First-principles data

| compound | symmetry | case | measured | theory | result |
|---|---|---|---|---|---|
| InSbSe3 | Pnma | - | - | DD-r2SCANH with spin-orbit coupling | DD-r2SCANH minimum direct gap minus fundamental gap 0.17 eV |
| Rb2Zn3S4(010) surface | Ibam | - | - | DFT (r2SCAN) | surface formation energy 0.38 J/m^2 |
| InTaSe2 | P-6m2 | neutral V_In center, In-rich | - | r2SCAN+rVV10 | ΔE_f 0.24 eV |
| Ti5Sn2 | C2/m | - | - | DFT (r2SCAN) | mean atomic volume 18.2 A^3/atom |
| tI32-BaGe3 | - | - | - | r2SCAN+rVV10 | mean atomic volume 24.2 A^3/atom |
| chalcopyrite AgAlTe2 | - | - | - | r2SCAN+rVV10 | elongation of the Wulff shape 1.2; flatness of the crystal's equilibrium form 1; percentage of total facet area from the dominant form in the equilibrium morphology 36 %; Wulff-averaged surface energy 0.46 J/m^2; formation energy at a particle size of 5 nm -0.286 eV per atom; sphericity Ψ of the equilibrium particle shape 0.93 |
| ThNi2 | Cmmm | no spin | ThNi2 (P6/mmm): volume 17.47 Å³/atom (diffraction) | DFT (r2SCAN) | mean atomic volume 18.1 A^3/atom |
| K4Ge2Si3O12 | R-3c | - | - | DFT (r2SCAN) | ρ 3.78 g cm⁻³; energy above the convex hull of competing phases 135 meV/atom; cohesive energy of the solid 5.14 eV per atom |
| Sc16Cu32Ga15As | Im-3m | - | - | DFT (r2SCAN) | mean atomic volume 14.4 A^3/atom |
| ScRe2O6 | P21/c | - | - | r2SCAN+rVV10 | elastic shear modulus 120 GPa; Young's modulus 310 GPa |
| Pr5AgSn3(10-10) surface | P63/mcm | - | - | r2SCAN+rVV10 | surface formation energy 1.06 J/m^2 |
| TiNb4In | Cmmm | - | - | DFT (r2SCAN) | elastic shear modulus 53 GPa; Young's modulus 142 GPa |